Task: estimate the r2SCAN meta-GGA result for Gd2Ni3 [#64].
Answer: formation energy -0.32 eV/atom

Task: estimate the r2SCAN+U result for a neutral Cr vacancy in FeCrTeO6 [P42nm].
Answer: change of the net moment by a vacancy 6 μB

Task: estimate the r2SCANh result for MnCd8Ge7P16 [#82].
Answer: largest atomic moment 3.67 μB and magnetisation 0.05 T

Q: What does r2SCAN meta-GGA give for Sc2MoO6 [#136]?
A: The calculated band gap is 2.12 eV.

Q: What does DFT (PBEsol) give for Sc3SbSe2 [#15]?
A: The bulk modulus is 82 GPa.

Q: What does RPBE give for the (11-20) facet of hexagonal MnNiGa [#194] (remark: on (11−20), next to Mn and Ni)?
A: The energy of N2's fragments side by side in RPBE is -1.09 eV.

Task: estimate the r2SCAN meta-GGA result for the (01-12) facet of Ca4NiO6 [#167] (nonmagnetic calculation).
Answer: surface energy 1.41 J/m2

Task: estimate the RPBE result for the (001) facet of CaMnGe [#129].
Answer: adsorption energy of H by RPBE 0.31 eV, adsorption energy of S by RPBE -1.88 eV and adsorption energy of H less that of S by RPBE 2.19 eV

Q: What does r2SCAN meta-GGA give for SrMg2Ga2N4 [#83]?
A: The formation energy is -0.83 eV/atom.

Q: What does r2SCAN meta-GGA give for Hg12Cd11BO24 [#12]?
A: The net magnetic moment is 0.00 μB/atom.

Q: What does r2SCAN meta-GGA give for spinel MnV2O4?
A: The bulk modulus is 177 GPa.

Q: What does r2SCAN meta-GGA give for chalcopyrite AgAlSe2 [I-42d]?
A: The volume is 24.6 Å³/atom.
Measurements on it find a volume of 23.83 Å³/atom (diffraction).

Q: What does DD-r2SCANH with spin-orbit coupling give for TlInS2-III?
A: The excess of the least direct gap over the band gap by DD-r2SCANH is 1.16 eV.

Q: What does r2SCAN meta-GGA give for Ag24ReP23S24 [#8]?
A: The density is 4.70 g/cm³, the energy above competing phases is 92 meV/atom and the cohesive energy is 3.25 eV/atom.

Task: estimate the r2SCAN+rVV10 result for the (10-1) facet of γ-Ti3O5.
Answer: work function 4.21 eV

Q: What does r2SCAN+rVV10 give for GaAl7P8 [#216]?
A: The volume is 20.4 Å³/atom.